Relaxed structures from a DFT study of Na on In's site in ZnInGaO4 (R3m); ordered model, neutral

They can include metastable forms, forms that only their symmetry keeps from distorting, and reference structures, such as a clean host or a free molecule. Many lattices were held, and may come from another functional.

A supercell with the defect (9 Ga, 8 In, 1 Na, 36 O and 9 Zn atoms), relaxed in r2SCAN:
63
Lattice="-4.9757 -8.6182 0 -9.9514 0 0 3.3171 -3.8303 -8.603" pbc="T T T"
Zn -9.955 -9.584 -8.588
Zn -3.327 -3.828 -8.587
Zn -3.368 -9.503 -8.495
Zn -4.939 -6.782 -8.496
O -1.723 -10.523 -8.084
O -5 -4.847 -8.084
O -8.274 -10.522 -8.031
O -5.011 -10.52 -8.026
O -6.641 -7.696 -8.026
O 0.012 -7.667 -8.046
O -3.215 -7.6 -7.982
O -1.659 -4.773 -8.046
O 1.653 -4.79 -8.046
O -9.953 -9.599 -6.15
O -3.337 -3.823 -6.15
Ga -11.623 -10.529 -6.061
Ga -8.284 -10.529 -6.065
Ga -4.978 -10.534 -6.058
O -3.347 -9.561 -6.115
Ga -9.941 -7.68 -6.075
Ga -6.635 -7.664 -6.058
Ga -3.263 -7.63 -6.085
O -8.279 -6.745 -6.109
O -4.977 -6.738 -6.114
Ga -8.314 -4.801 -6.084
Ga -4.977 -4.803 -6.06
Ga -1.669 -4.771 -6.075
O -6.63 -3.829 -6.079
O -0.028 -3.799 -6.109
O -6.606 -9.561 -5.967
O -1.607 -6.675 -6.044
O -11.622 -10.374 -4.159
O -3.286 -7.643 -4.168
O -8.446 -4.877 -4.215
O -4.844 -4.879 -4.158
O -9.961 -7.713 -4.12
O -1.708 -4.771 -4.121
O -3.285 -1.898 -4.124
O -6.624 -7.565 -4.032
O 0.089 -1.955 -4.033
Na -6.565 -3.79 -3.358
In -13.221 -9.51 -3.148
In -11.626 -6.714 -3.071
In -8.367 -6.659 -3.075
In -4.894 -6.696 -3.148
In -9.951 -3.918 -3.076
In -9.951 -9.599 -3.018
In -6.627 -9.572 -3.023
In -3.337 -3.819 -3.018
O -11.657 -8.638 -1.961
O -4.932 -8.594 -2.013
O -8.251 -8.544 -1.979
O -10.072 -5.816 -1.989
O -3.357 -5.778 -1.961
O -1.573 -2.874 -1.979
O -4.844 -2.798 -1.972
O -7.343 -5.12 -1.726
O -8.108 -3.801 -1.726
Zn -4.92 -2.839 -0.063
Zn -8.304 -8.6 -0.003
Zn -4.98 -8.62 -0.015
Zn -9.956 -5.746 -0.049
Zn -11.601 -2.89 -0.002

A supercell with the defect (25 Ga, 24 In, 1 Na, 100 O and 25 Zn atoms), relaxed in r2SCAN:
175
Lattice="-8.2929 -4.7879 8.603 0 9.5758 8.603 -8.2929 4.7879 -8.603" pbc="T T T"
Ga -9.977 3.815 -6.086
Ga -6.633 3.816 -6.063
Ga -8.305 6.712 -6.063
O -8.301 4.783 -6.041
O -10.131 3.727 -4.222
O -6.502 3.737 -4.162
O -8.307 6.865 -4.162
Na -8.235 4.822 -3.36
In -6.522 1.89 -3.223
In -9.917 7.77 -3.222
In -13.329 1.88 -3.066
In -10.047 1.96 -3.073
In -11.619 4.683 -3.073
In -3.298 1.925 -3.038
In -5.006 4.798 -3.032
In -6.64 7.629 -3.032
In -8.275 10.545 -3.038
O -11.752 2.79 -1.982
O -4.998 2.84 -1.988
O -6.525 5.809 -1.963
O -8.333 8.616 -1.988
O -9.012 3.492 -1.717
O -9.776 4.812 -1.717
Zn -6.603 5.764 -0.056
Zn -13.281 -0.002 0.006
Zn -9.966 0.021 -0.003
Zn -6.655 0.041 -0.016
Zn -3.331 0.009 0.003
Zn -14.935 2.863 0.006
Zn -11.616 2.869 -0.026
Zn -4.994 2.886 -0.026
Zn -13.258 5.723 -0.003
Zn -3.334 5.748 -0.016
Zn -11.585 8.58 -0.016
Zn -8.29 8.596 -0.026
Zn -4.983 8.603 -0.016
Zn -9.951 11.475 0.003
Zn -8.339 2.963 0.12
Zn -9.897 5.66 0.119
O -3.336 1.937 0.538
O -6.681 1.969 0.537
O -9.928 7.594 0.537
O -8.284 10.506 0.538
O -13.27 1.914 0.553
O -9.964 1.921 0.592
O -11.612 4.774 0.591
O -4.976 4.777 0.592
O -6.644 7.666 0.592
O -8.193 4.846 0.688
O -3.362 0.022 2.45
O -9.955 11.441 2.45
Ga -11.618 -0.95 2.535
Ga -5.001 -0.954 2.508
Ga -8.302 -0.947 2.523
O -13.266 0.005 2.472
O -9.958 0.003 2.524
O -6.651 0.024 2.477
Ga -13.266 1.917 2.525
Ga -6.641 1.925 2.547
Ga -3.323 1.91 2.513
O -14.922 2.873 2.472
O -11.607 2.875 2.532
O -8.293 2.883 2.541
O -1.703 2.901 2.526
Ga -14.925 4.778 2.535
Ga -1.66 4.819 2.492
O -13.269 5.738 2.524
O -9.943 5.741 2.541
O -3.319 5.758 2.503
Ga -13.264 7.647 2.523
Ga -9.946 7.65 2.547
Ga -3.312 7.664 2.531
O -11.597 8.591 2.477
O -4.966 8.61 2.503
Ga -11.619 10.51 2.508
Ga -8.3 10.531 2.513
Ga -4.95 10.517 2.492
O -6.632 11.438 2.527
Ga -9.96 1.917 2.558
O -4.97 2.858 2.563
Ga -11.612 4.78 2.558
Ga -8.251 4.812 2.608
Ga -4.96 4.789 2.551
O -6.589 5.772 2.637
Ga -6.626 7.674 2.551
O -8.303 8.631 2.563
O -1.659 4.888 4.446
O -4.89 10.484 4.446
O -11.612 -0.957 4.489
O -8.294 -0.955 4.477
O -5.032 -0.978 4.454
O -3.241 1.842 4.544
O -13.255 1.923 4.463
O -9.939 1.923 4.501
O -6.62 1.908 4.505
O -14.928 4.786 4.489
O -11.597 4.795 4.501
O -8.285 4.792 4.53
O -4.932 4.764 4.517
O -13.267 7.659 4.477
O -9.95 7.676 4.505
O -6.634 7.71 4.517
O -3.313 7.663 4.49
O -11.655 10.495 4.454
O -8.318 10.635 4.544
In -8.305 -2.872 5.556
In -9.954 0.004 5.554
In -6.636 -0.012 5.571
In -4.947 2.845 5.575
In -11.618 2.868 5.565
In -8.283 2.869 5.588
In -13.267 5.741 5.554
In -9.95 5.756 5.589
In -6.619 5.754 5.555
In -3.309 5.76 5.583
In -14.933 8.608 5.556
In -11.621 8.622 5.571
In -4.959 8.618 5.583
In -1.655 8.62 5.556
In -8.303 8.657 5.575
O -9.95 -1.91 6.622
O -6.67 -1.925 6.628
O -4.92 0.923 6.618
O -11.595 0.953 6.622
O -8.281 0.952 6.626
O -13.265 3.846 6.622
O -9.948 3.833 6.627
O -6.605 3.828 6.623
O -3.244 3.781 6.601
O -14.922 6.702 6.622
O -11.609 6.716 6.626
O -8.28 6.73 6.623
O -4.972 6.705 6.628
O -1.65 6.709 6.631
O -13.295 9.55 6.628
O -9.954 9.641 6.618
O -3.308 9.58 6.631
O -6.64 9.664 6.601
Zn -9.962 -1.908 8.59
Zn -8.282 0.959 8.598
Zn -9.954 3.829 8.596
Zn -6.626 3.823 8.595
Zn -14.926 6.69 8.59
Zn -11.604 6.712 8.598
Zn -8.295 6.714 8.595
Zn -4.984 6.698 8.606
Zn -0.008 9.571 8.602
O -9.952 0.009 9.143
O -4.966 2.855 9.145
O -13.261 5.741 9.143
O -6.645 5.739 9.147
O -3.329 5.713 9.13
O -8.303 8.636 9.145
O -5.01 8.624 9.13
O -8.321 -2.878 9.177
O -6.628 0 9.152
O -11.609 2.873 9.158
O -8.291 2.877 9.153
O -9.947 5.745 9.153
O -14.946 8.597 9.177
O -11.607 8.624 9.152
O -1.669 8.612 9.163
O -8.281 0.962 11.092
Ga -8.286 2.874 11.125
O -9.946 3.833 11.115
O -6.624 3.826 11.098
Ga -6.64 5.742 11.114
Ga -9.947 5.751 11.125
O -11.601 6.711 11.092
O -8.291 6.714 11.098
O -4.98 6.701 11.079
O -8.289 2.876 13.08
O -9.947 5.747 13.08
O -6.663 5.729 13.067
O -8.296 4.786 15.229

A supercell with the defect (9 Ga, 8 In, 1 Na, 36 O and 9 Zn atoms), relaxed in HSE06:
63
Lattice="-4.9688 -8.6062 0 -9.9376 0 0 3.3125 -3.825 -8.6122" pbc="T T T"
Zn -9.947 -9.572 -8.603
Zn -3.327 -3.827 -8.603
Zn -3.371 -9.492 -8.501
Zn -4.938 -6.778 -8.502
O -1.723 -10.51 -8.082
O -4.996 -4.842 -8.082
O -8.27 -10.511 -8.03
O -5.009 -10.51 -8.023
O -6.638 -7.687 -8.023
O 0.011 -7.66 -8.045
O -3.216 -7.593 -7.98
O -1.66 -4.765 -8.045
O 1.648 -4.785 -8.041
Ga -11.607 -10.516 -6.062
Ga -8.276 -10.516 -6.066
Ga -4.976 -10.521 -6.062
O -9.941 -9.586 -6.144
O -3.348 -9.551 -6.108
Ga -9.93 -7.67 -6.075
Ga -6.631 -7.656 -6.062
Ga -3.261 -7.621 -6.09
O -8.27 -6.741 -6.103
O -4.976 -6.731 -6.108
O -1.608 -6.667 -6.052
Ga -8.307 -4.796 -6.08
Ga -4.973 -4.795 -6.062
Ga -1.669 -4.766 -6.076
O -6.624 -3.825 -6.075
O -3.333 -3.818 -6.144
O -0.034 -3.793 -6.103
O -6.598 -9.548 -5.968
O -11.609 -10.357 -4.162
O -3.275 -7.628 -4.177
O -8.449 -4.878 -4.217
O -4.837 -4.874 -4.161
O -9.956 -7.702 -4.12
O -1.71 -4.771 -4.12
O -3.279 -1.893 -4.125
O -6.617 -7.551 -4.024
O 0.09 -1.956 -4.025
Na -6.557 -3.785 -3.358
In -13.205 -9.487 -3.172
In -4.881 -6.692 -3.171
In -11.613 -6.705 -3.069
In -8.365 -6.654 -3.082
In -9.945 -3.918 -3.083
In -9.939 -9.587 -3.027
In -6.619 -9.559 -3.025
In -3.334 -3.815 -3.027
O -11.648 -8.631 -1.976
O -4.924 -8.581 -2.029
O -8.242 -8.533 -1.99
O -10.065 -5.811 -1.997
O -3.361 -5.773 -1.976
O -1.572 -2.872 -1.99
O -4.821 -2.784 -1.975
O -7.363 -5.109 -1.726
O -8.108 -3.824 -1.725
Zn -4.915 -2.836 -0.061
Zn -8.296 -8.591 -0.006
Zn -4.976 -8.609 -0.02
Zn -9.948 -5.742 -0.049
Zn -11.589 -2.887 -0.006

A supercell with the defect (9 Ga, 8 In, 1 Na, 36 O and 9 Zn atoms), relaxed in PBEsol:
63
Lattice="-4.9748 -8.6167 0 -9.9497 0 0 3.3166 -3.8296 -8.5971" pbc="T T T"
Zn -9.958 -9.583 -8.58
Zn -3.33 -3.83 -8.58
Zn -3.373 -9.504 -8.488
Zn -4.944 -6.783 -8.489
O -1.726 -10.522 -8.082
O -5.002 -4.849 -8.081
O -8.279 -10.523 -8.026
O -5.018 -10.523 -8.021
O -6.648 -7.698 -8.021
O 0.009 -7.667 -8.04
O -3.215 -7.599 -7.977
O -1.661 -4.774 -8.04
O 1.65 -4.791 -8.038
Ga -11.624 -10.527 -6.058
Ga -8.287 -10.53 -6.058
Ga -4.983 -10.534 -6.054
O -9.955 -9.598 -6.149
O -3.353 -9.562 -6.112
Ga -9.942 -7.679 -6.067
Ga -6.639 -7.666 -6.054
Ga -3.266 -7.631 -6.079
O -8.28 -6.746 -6.102
O -4.982 -6.74 -6.112
Ga -8.315 -4.802 -6.074
Ga -4.979 -4.804 -6.058
Ga -1.671 -4.772 -6.068
O -6.63 -3.828 -6.076
O -3.339 -3.824 -6.149
O -0.032 -3.799 -6.102
O -6.609 -9.561 -5.958
O -1.61 -6.676 -6.035
O -11.62 -10.368 -4.156
O -3.29 -7.644 -4.164
O -8.443 -4.875 -4.206
O -4.841 -4.879 -4.155
O -9.962 -7.712 -4.113
O -1.71 -4.773 -4.113
O -3.29 -1.9 -4.118
O -6.628 -7.567 -4.024
O 0.082 -1.957 -4.025
Na -6.56 -3.787 -3.346
In -13.223 -9.509 -3.144
In -11.628 -6.714 -3.067
In -8.37 -6.66 -3.066
In -4.896 -6.697 -3.145
In -9.953 -3.919 -3.068
In -9.95 -9.596 -3.012
In -6.628 -9.571 -3.019
In -3.336 -3.82 -3.012
O -11.657 -8.639 -1.957
O -4.933 -8.593 -2.008
O -8.253 -8.546 -1.974
O -10.076 -5.818 -1.983
O -3.36 -5.776 -1.958
O -1.578 -2.875 -1.974
O -4.847 -2.799 -1.968
O -7.361 -5.121 -1.714
O -8.119 -3.817 -1.714
Zn -4.918 -2.838 -0.059
Zn -8.305 -8.602 0
Zn -4.983 -8.62 -0.012
Zn -9.96 -5.749 -0.045
Zn -11.603 -2.889 0
